[DFT (LDA)] Janus SnSSe (space group P3m1, #156), freestanding sheet, 1L nanosheet (remark: doubtful): conduction band minimum below the vacuum level = 5.5 eV
[DFT (PBEsol)] tetragonal TiGeO4 (space group I4_1/a, #88), (001) surface, 10.2 Å slab: conduction band minimum below the vacuum level = 4.7 eV
[DFT (PBEsol)] hexagonal La2O3, (0001) surface, 18.1 Å slab: conduction band minimum below the vacuum level = 1.6 eV [lab value: La2O3 (P-3m1): electron affinity = 1.9 eV]
[DFT (PBE)] InAlPSb (space group P3m1), (11-20) surface, 4.3 Å film: conduction band minimum below the vacuum level = 3.7 eV
[HSE06@PBE] trigonal ordered Hg0.5Zn0.5S0.5Se0.5 (space group P3m1, #156), (11-20) surface, 6.1 Å slab: conduction band minimum below the vacuum level = 4.0 eV
[DFT (r2SCAN)] wurtzite AlAs (space group P63mc), (10-10) surface, 13.9 Å film: conduction band minimum below the vacuum level = 3.7 eV [lab value: AlAs (zincblende, F-43m): electron affinity = 3.5 eV (298 K)]
[HSE06@PBE] GaN, (10-10) surface, 11.0 Å slab: conduction band minimum below the vacuum level = 3.7 eV [lab value: electron affinity = 4.06 eV ((10-10) face, scanning tunnelling spectroscopy in vacuum)]
[DFT (r2SCAN)] alpha-cristobalite SiO2 (space group P41212), (100) surface, 7.6 Å film: conduction band minimum below the vacuum level = 2.1 eV [lab value: SiO2 (phase not stated): electron affinity = 0.9 eV]